compound; symmetry; case; expt.; functional; remark; CBM effective mass [m0]
CdTe; -; +1% (001) biaxial strain; unstrained CdTe (zincblende, F-43m): electron mass = 0.11 m_e (300 K); GLLB-SC; -; 0.08
cassiterite (SnO2); -; pressurized to 3 GPa; SnO2 (P42/mnm) at ambient pressure: electron mass = 0.3 m_e (density-of-states); PBE; -; 0.19
ordered Cd0.5Zn0.5S; P-4m2; -; -; r2SCAN; -; 0.17
antiperovskite Ca3NBi; -; -; -; r²SCAN+rVV10; -; 0.19
sphalerite-type CdSe; -; +0.8% (111) biaxial strain; CdSe (F-43m): electron mass = 0.119 m_e (film, doped, 10.5 nm, 4.2 K, cyclotron resonance); PBEsol; -; 0.05
ordered K1.25Na0.75O; P-43m; -; -; PBE; -; 0.37
ScBr3; Pm-3m; -; -; PBEsol; doubtful; 0.65
rock-salt CaSe; Fm-3m; -3% biaxial strain in the (001) plane; -; PBEsol; doubtful; 0.36
low quartz (SiO2); -; biaxially strained by +2% in the (0001) plane, cell otherwise fixed; SiO2 (amorphous): electron mass = 0.5 m_e (film, tunnelling effective mass, thermally grown thin oxide, Fowler-Nordheim tunnelling); LDA; -; 0.63
half-Heusler TiNiSn; F-43m; at 5 GPa; TiNiSn (half-Heusler, F-43m): electron mass = 1.9 m_e (polycrystal, 1.3e+19 carriers per cm³, 298 K, density-of-states, derived from Seebeck coefficient and carrier density, minor Ti6Sn5 and Sn phases, Seebeck and Hall); PBE; -; 0.75
AlAs; -; -2.4% (110) biaxial strain; unstrained AlAs (zincblende, F-43m): electron mass = 0.35 m_e (300 K); PBEsol; doubtful: the result may have an error that comes from the set-up or the analysis; 0.32
cubic BAs; -; -0.8% (111) biaxial strain; -; optB88-vdW; -; 0.31
rhombohedral perovskite KNbO3; -; -; -; GLLB-SC; doubtful; 0.77
AlN; -; -0.5% (10-10) biaxial strain; -; PBE+D4; -; 0.31
BN; F-43m; -2.4% uniaxial strain along [110]; -; PBEsol; -; 0.38
ZnTe; -; -1.2% (001) biaxial strain; unstrained ZnTe (F-43m): electron mass = 0.13 m_e; revPBE+D3(BJ); -; 0.10